First-principles data

Q: What does DFT (PBEsol) give for Hf3Zr2CrN6 (space group P2/m, monoclinic) (+1% uniaxial deformation along [100])?
A: The a is 5.489 Å, the b-axis length is 3.153 Å, the cell length c is 7.684 Å, the ρ is 10.67 g/cm^3, the mean distance to the closest neighbouring atom is 2.191 Å and the shortest N–neighbor distance in the first coordination shell is 2.141 Å.

Q: What does DFT (r2SCAN) give for GaB4P4Sb (space group Imm2, orthorhombic)?
A: The a is 3.410 Å, the b-axis length is 3.413 Å, the cell length c is 24.74 Å, the ρ is 4.136 g/cm^3, the mean distance to the closest neighbouring atom is 2.062 Å and the shortest B–neighbor distance in the first coordination shell is 2.000 Å.

In the lab, unstrained InN (P63mc) shows a = 3.533, c = 5.693 Å (300 K) and a density of 6.88 g/cm³.
Q: What does DFT (r2SCAN) give for wurtzite indium nitride (space group P6_3mc, hexagonal) ((0001) biaxial strain, ε = +1.5%)?
A: The a is 3.604 Å, the cell length c is 5.659 Å, the ρ is 6.719 g/cm^3, the mean distance to the closest neighbouring atom is 2.180 Å, the shortest In–neighbor distance in the first coordination shell is 2.180 Å and the maximum distance from In to its first-shell neighbors is 2.180 Å.

Q: What does DFT (r2SCAN) give for WTi2Mo2C5 (space group R3m) (-3.6% biaxial strain in the (0001) plane)?
A: The a is 2.955 Å, the cell length c is 39.10 Å, the ρ is 8.956 g/cm^3, the mean distance to the closest neighbouring atom is 2.139 Å, the shortest W–neighbor distance in the first coordination shell is 2.134 Å and the maximum distance from W to its first-shell neighbors is 2.164 Å.

Experimentally, H4FeO2Cl2 (C2/m) has a = 7.352, b = 8.561, c = 3.637 Å (298 K, X-ray powder diffraction, on the paper's own axes). Experimentally, unstrained H4FeO2Cl2 (C2/m) has a density of 2.358 g/cm³.
Q: What does DFT (r2SCAN) give for H4FeO2Cl2 (space group C2/m) (+3% uniaxial strain along [001]) (remark: doubtful: the cells may be in different spin or electronic states, so their differences needn't come from the stated change)?
A: The a is 7.250 Å, the b-axis length is 8.364 Å, the ρ is 2.446 g/cm^3, the mean distance to the closest neighbouring atom is 1.361 Å, the shortest Fe–neighbor distance in the first coordination shell is 2.032 Å and the maximum distance from Fe to its first-shell neighbors is 2.032 Å.

Task: estimate the r²SCAN+rVV10 result for Sn3HfSSe7 (space group Cm, monoclinic).
Answer: a 25.55 Å, b-axis length 3.783 Å, cell length c 6.616 Å, ρ 5.988 g/cm^3, mean distance to the closest neighbouring atom 2.663 Å and cell angle beta (conventional cell) 103.8 degrees

Task: estimate the DFT (PBEsol) result for AuAg2Sn4 (space group C2/m, monoclinic).
Answer: a 13.12 Å, b-axis length 4.392 Å, cell length c 5.814 Å, ρ 9.253 g/cm^3, mean distance to the closest neighbouring atom 2.816 Å and cell angle beta (conventional cell) 108.0 degrees

Q: What does DFT (r2SCAN) give for Ti2Pt3 (space group Cmcm, orthorhombic)?
A: The a is 14.20 Å, the b-axis length is 4.751 Å, the cell length c is 4.634 Å, the ρ is 14.47 g/cm^3, the mean distance to the closest neighbouring atom is 2.640 Å and the shortest Pt–neighbor distance in the first coordination shell is 2.617 Å.